{"compound": "SrCuZn2Ga", "space_group": "Imm2", "method": "DFT (r2SCAN)", "n(Ga 4p) per atom summed over filled states": 3.2, "occupied Ga 4p band center relative to the Fermi level [eV]": -2.43}
{"compound": "zirconium(IV) selenide", "space_group": "P-6m2", "method": "r²SCAN with spin–orbit coupling", "valence-band spin splitting Δv [meV]": 0.00, "magnitude of the conduction-band spin splitting [meV]": 14}
{"compound": "C9H18N4O6", "space_group": "P1", "method": "r²SCAN+rVV10", "elastic stiffness constant C45 [GPa]": -2.5, "elastic stiffness constant C46 [GPa]": -1.0, "elastic stiffness constant C56 [GPa]": 2.7}
{"compound": "Ba2CoGe2O7", "space_group": "P-42_1m", "experiment": "Néel temperature 6.7 K (roughly, by neutron diffraction, on a single crystal)", "method": "r²SCAN+U", "antiferromagnetic transition temperature [K]": 6.2, "molecular-field ordering temperature [K]": 12, "ΘCW [K]": -12, "spin wave (SW) bandwidth WSW [meV]": 2.0, "highest magnon speed [km s⁻¹]": 1.3, "minimum spin-wave velocity [km s⁻¹]": 0.19}
{"compound": "C14H30CuN8O2S2", "space_group": "P-1", "method": "r²SCAN+rVV10", "effective density of states at the valence band edge at 300 K [per cm³]": 1.9e+20, "spacing between the uppermost valence band and the next one of like spin [eV]": 0.65, "separation of the valence-band edges of the two spin channels [eV]": 0.51}
{"compound": "SrLa5N6", "space_group": "C2/m", "method": "DFT (r2SCAN)", "Vzz at the Sr nucleus [×10²¹ V/m²]": 1.12, "quadrupole asymmetry parameter for strontium": 0.32, "absolute value of eQV_zz/h at the strontium nucleus [MHz]": 8.26, "highest Sr NQR frequency [MHz]": 1.37}
{"compound": "Ac2SnCl2", "space_group": "P-3m1", "method": "DFT (r2SCAN)", "Eg (r2SCAN, no SOC) [eV]": 0.75}
{"compound": "RbLiN2H4S2O6", "space_group": "P-1", "method": "hybrid DFT (HSE06)", "calculated direct band gap [eV]": 7.26, "calculated electronic band gap Eg with SOC included [eV]": 7.21}